Computed values

Calculations on BaPbNb2O6 [Fm-3m, cubic] (P = 7.5 GPa) with AM05 (remark: without LO-TO splitting) yield a highest optical phonon frequency at Γ of 768 cm⁻¹.
With r2SCAN, we obtain for TaNbCr4C4N2 [Imm2] a density of states within about 0.4 eV of the Fermi energy of 0.326 states/eV per atom, a maximum zone-centre vibrational frequency of the computational cell of 688.0 cm⁻¹ and a formation energy referenced to the Amm2 phases of NbCr2C2N and TaCr2C2N of 0.480 meV/atom.
Calculations on Li2LaYSe4 [P2/m, monoclinic] with PBEsol yield a V/N of 23.6 Å^3/atom.
Calculations on MgO [Fm-3m] (-0.8% uniaxial strain along [110]) with mTASK yield a calculated E_g^dir of 7.623 eV. As measured, unstrained MgO (rock salt, Fm-3m) has a band gap of 7.83 eV.
With LDA, we obtain for SrCaPt2Ga [Imm2, orthorhombic] a calculated energy gap of 0.00 eV.
With mTASK, we obtain for SrSnHgO2Cl2 [Cm, monoclinic] a calculated E_g^dir of 3.732 eV.
Calculations on TiW3S6Te2 [P3m1] with HSE06+D3(BJ) yield a calculated energy gap of 0.00 eV.
With HSE06, we obtain for SrRuTeO6 [P312, trigonal] (P = 10 GPa) a highest spin moment of any atom of 1.312 μ_B.
With r2SCAN+D3(BJ), we obtain for ScInO2ClBr [Pmm2] a mean separation ⟨d⟩ between indium and its 4 closest neighbors of 2.180 Å.
With PBEsol, we obtain for NbPt [Amm2] (+1% uniaxial strain along [001]) a density of states within about 0.2 eV of the Fermi energy of 1.117 states/eV per atom, a strain energy E_s of 1.075 meV/atom and a σ_uniaxial (tensile > 0) of 1.805 GPa.
With PBEsol, we obtain for Rb2ZnGeSe4 [I-42m, tetragonal] ((100) plane strained biaxially by -3%) an ε(0) of 8.9.
With r2SCAN+SOC, we obtain for RuGe2 [C2/m, monoclinic] (P = 15 GPa) a V/N of 14.4 Å^3/atom.